Calculated properties

With PET-MAD-S 1.6 (machine-learned potential), we obtain for diamond-cubic Ge (space group Fd-3m) a Hill shear modulus of 35.91 GPa, a Hill-averaged Young's modulus of 89.78 GPa, a C11 of 95.20 GPa, a C12 of 42.16 GPa, a C44 of 43.99 GPa and a Poisson's ratio from the Hill-averaged bulk and shear moduli of 0.250. Experimentally, it has a shear modulus of 54.8 GPa, a Young's modulus of 131.1 GPa (298 K), a C11 of 129.8 GPa (single crystal, 298 K), a C12 of 48.3 GPa (single crystal, 298 K, adiabatic), a C44 of 67.1 GPa (at room temperature, by ultrasonic waves, on a single crystal) and a Poisson's ratio of 0.278 (cubic).
With PET-OMAD-S (machine-learned potential), we obtain for TaWMo2Si8 (space group I-4m2) a Hill shear modulus of 150.6 GPa, a Hill-averaged Young's modulus of 360.2 GPa, a C11 of 406.2 GPa, a C12 of 61.21 GPa, a C13 of 101.0 GPa and a C33 of 445.3 GPa.